Simulation summary

Formula, Space group, Functional, Result, expt.
PbGeS2, P21, r2SCAN+rVV10, theoretical smallest direct gap 1.32 eV, -
LaBO3, R-3c, r2SCAN+rVV10, theoretical smallest direct gap 5.14 eV, -
rhombohedral GaAlS3, R-3m, HSE06+D3, theoretical smallest direct gap 2.96 eV; energy above the convex hull of competing phases 28 meV per atom, -
HgIBr, Pmmn, HSE06 hybrid DFT, theoretical smallest direct gap 1.88 eV, "HgIBr (alloy, Cmc21): band gap = 2.7 eV (approximate absorption edge from UV-vis diffuse reflectance)"